| compound | symmetry | case | experiment | theory | remark | result |
|---|---|---|---|---|---|---|
| MgHg2ZnSe4 (magnesium mercury zinc selenide) | R3m | uniaxially strained by +0.8% along [0001] | - | r2SCAN | - | softest optical mode frequency at q = 0 (negative if unstable) 19.82 1/cm |
| BiSBr | P2_1/m | - | - | rVV10 | - | softest optical mode frequency at q = 0 (negative if unstable) 25.08 1/cm |
| RuPb2 | I4/mcm | at 3 GPa | - | HSE06 | - | softest optical mode frequency at q = 0 (negative if unstable) 65.67 1/cm |
| ordered ZrIn0.5Al0.5 | P4/mmm | (100) biaxial strain, ε = +0.5% | - | HSE06 | - | softest optical mode frequency at q = 0 (negative if unstable) 98.68 1/cm |
| RuCuBi2O6 (ruthenium copper bismuth oxide) | R3 | - | - | PBEsol | not the ground state | softest optical mode frequency at q = 0 (negative if unstable) 82.78 1/cm |
| berndtite (SnS2) | P-3m1 | (0001) biaxial strain, ε = -4.5% | SnS2 (P-3m1): thermal conductivity = 3.45 W/(m K) (nanostructure, 16 nm, in the basal plane, 295 K, microfabricated thermoelectric measurement platform) | rev-vdW-DF2 | - | softest optical mode frequency at q = 0 (negative if unstable) 201.7 1/cm; isotropic average of the lattice thermal conductivity tensor at 300 K 14.24 W/m-K; κL perpendicular to c at 300 K 20.42 W/m-K; isotopically pure lattice thermal conductivity κ_pure at 300 K, averaged over x, y and z 14.78 W/m-K |
| TiMnCoSn intermetallic | F-43m | under biaxial strain of +3% in the (001) plane, other dimensions fixed | - | r2SCAN | - | softest optical mode frequency at q = 0 (negative if unstable) 200.4 1/cm |
| HfV3P2 (hafnium vanadium phosphide) | I4mm | (110) biaxial strain, ε = -0.75% | - | HSE06 | - | softest optical mode frequency at q = 0 (negative if unstable) 118.8 1/cm |
| FeAsTe | P2_1/c | uniaxially strained by -1% along [010] | - | PET-OMat-S (machine-learned potential) | - | softest optical mode frequency at q = 0 (negative if unstable) 89.53 1/cm |
| FeIn2Si | P63/mmc | - | - | HSE06 | doubtful: it relaxed to a cell whose proportions differ from the given one's by over 8% | softest optical mode frequency at q = 0 (negative if unstable) -363.2 1/cm |
| SrCaZnAs2 (strontium calcium zinc arsenide) | Cmc2_1 | (100) biaxial strain, ε = -0.8% | - | PET-OMAD-S (machine-learned potential) | - | softest optical mode frequency at q = 0 (negative if unstable) 77.38 1/cm |
| TaWAl intermetallic | Fmm2 | - | - | MACE-MPA-0 (machine-learned potential) | - | softest optical mode frequency at q = 0 (negative if unstable) 62.19 1/cm |
| CsKAuAs (cesium potassium gold arsenide) | Ama2 | same cell size and shape as RbKAuAs | - | r2SCAN | - | softest optical mode frequency at q = 0 (negative if unstable) 45.05 1/cm |
| YNbO4 (yttrium niobium oxide) | F-43m | - | - | PBEsol+D3(BJ)-ATM | - | softest optical mode frequency at q = 0 (negative if unstable) 25.99 1/cm; mean clamped-ion dielectric constant 2.347; mean long-wavelength refractive index 1.532; birefringence n∥ − n⊥ relative to the optic axis 0.000 |
| InGa6P5As2 | R3m | uniaxially strained by -1.5% along [11-20] | - | HSE06 | - | softest optical mode frequency at q = 0 (negative if unstable) 37.00 1/cm |
| Sc3CdGa2 intermetallic | P4/mmm | - | - | r2SCAN | - | softest optical mode frequency at q = 0 (negative if unstable) 91.07 1/cm |